Crystal, Space group, Method, Band gap in PBEsol-1/2 [eV], measured
sapphire (Al2O3), -, PBEsol-1/2, 8.67, "optical gap = 8.8 eV (corundum (alpha), 300 K, optical spectroscopy)"
BeTe, F-43m, PBEsol-1/2, 3.37, band gap = 2.8 eV